At the PBE level, CeFeCoP2 [I-4m2, no. 119] shows a density of electronic states g(E) within roughly 0.2 eV on either side of the Fermi level of 1.254 states/eV per atom.
According to PBE, PtAg3 [Pm-3m] has a mean atomic volume of 17.1 Å^3/atom.
According to rigid-ion Morse (force field), Ba3ZrTi2O9 [Cmmm, no. 65] (uniaxially strained by +1.6% along [100]) has a mean atomic volume of 13.6 Å^3/atom.
At the PBE level, NbW2 [I4/mmm, no. 139] shows a Debye characteristic temperature from elastic data of 356.3 K.
According to rSCAN, SnSi2O6 [C2, no. 5] (uniaxially strained by +3% along [100]) has a calculated minimum direct energy gap of 4.172 eV.
In the lab, MgTiO3 (R-3) shows a volume of 10.25 Å³/atom (diffraction). According to MACE-MPA-0 (machine-learned potential), MgTiO3 [I4/mcm] has a mean atomic volume of 10.7 Å^3/atom.
According to PBE, Hf3ZrO8 [I-42m, no. 121] (biaxial ε∥ = -1.5%, (100) plane) has a calculated minimum direct energy gap of 4.492 eV.
According to GLLB-SC, SnZnS2 [R3m] (-1.2% biaxial strain in the (0001) plane) has a calculated electronic band gap of 2.00 eV.